HSE06 gives Hf₅Ir (space group #12) (fixed Ta₅Ir cell) a density of electronic states g(E) within roughly 0.2 eV on either side of the Fermi level of 0.910 states/eV per atom.

rev-vdW-DF2 gives NbPt₂Se₄Te₂ (space group #8) (remark: doubtful: the average over energy may be far from the value at the Fermi level itself, and can even change the other way) a density of electronic states g(E) within roughly 0.2 eV on either side of the Fermi level of 0.476 states/eV per atom.

optB88-vdW predicts that BiSc₅Se₄ (space group #71) has a density of electronic states g(E) within roughly 0.2 eV on either side of the Fermi level of 0.592 states/eV per atom.

PBEsol gives C₂Nb₂SiTa₂ (space group #160) (+2.4% biaxial strain parallel to (0001), zero out-of-plane strain) a density of electronic states g(E) within roughly 0.2 eV on either side of the Fermi level of 0.607 states/eV per atom and an average of the two in-plane principal stresses (tension taken as positive) of 10.71 GPa.

optB86b-vdW predicts that Ta5NbC3 (space group P31m) has a density of electronic states g(E) within roughly 0.2 eV on either side of the Fermi level of 0.261 states/eV per atom.

r2SCAN gives GaGeMo₃Nb₃ (space group #146) a density of electronic states g(E) within roughly 0.2 eV on either side of the Fermi level of 0.595 states/eV per atom, a Hill shear modulus of 107.0 GPa, a VRH-averaged elastic modulus E of 274.7 GPa, a C11 of 350.4 GPa, a C12 of 137.5 GPa and a C13 of 150.1 GPa.

PBEsol predicts that CoMn (space group #156) ((10-10) biaxial strain, ε = +2.4%) has a density of electronic states g(E) within roughly 0.2 eV on either side of the Fermi level of 1.389 states/eV per atom, an average band velocity magnitude at EF of 2.463 10⁵ m/s, a DOS spin polarization near EF of -5.87 %, a maximum local spin moment of 1.364 μ_B and an average of the two in-plane principal stresses (tension taken as positive) of 9.607 GPa.

r2SCAN predicts that MnMoVW (space group #131) (uniaxial strain ε = +1% along [001]) has a density of electronic states g(E) within roughly 0.2 eV on either side of the Fermi level of 0.375 states/eV per atom, an elastic strain energy of 1.737 meV per atom and an applied uniaxial stress (σ > 0 for tension) of 4.211 GPa.

r2SCAN gives iron monoaluminide (FeAl) (space group #221) ([001], [110] shear strain component = +4.5%) a density of electronic states g(E) within roughly 0.2 eV on either side of the Fermi level of 0.886 states/eV per atom, an average band velocity magnitude at EF of 2.891 10⁵ m/s, a DOS spin polarization near EF of -80.93 %, a maximum local spin moment of 0.921 μ_B, an elastic strain energy of 6.035 meV per atom and a shear stress of 4.270 GPa. In the lab, unstrained FeAl (Pm-3m) shows an ordered moment of 0 μB (for Fe).

TM predicts that Sr2ZrRuO6 (space group I4/m) has a density of electronic states g(E) within roughly 0.2 eV on either side of the Fermi level of 0.276 states/eV per atom, a DOS spin polarization near EF of -99.96 % and a maximum local spin moment of 1.406 μ_B.

r2SCAN predicts that double perovskite barium ferromolybdate has a density of electronic states g(E) within roughly 0.2 eV on either side of the Fermi level of 0.182 states/eV per atom, a DOS spin polarization near EF of -100 % and a maximum local spin moment of 3.890 μ_B. As measured, it has an ordered moment of 4.1 μB (for Fe, give or take 0.1, at 10 K, by neutron diffraction, on a powder).

r2SCAN predicts that C₂PtTb (space group #38) has a density of electronic states g(E) within roughly 0.2 eV on either side of the Fermi level of 0.797 states/eV per atom, an average band velocity magnitude at EF of 1.533 10⁵ m/s, a DOS spin polarization near EF of -71.84 % and a maximum local spin moment of 5.855 μ_B.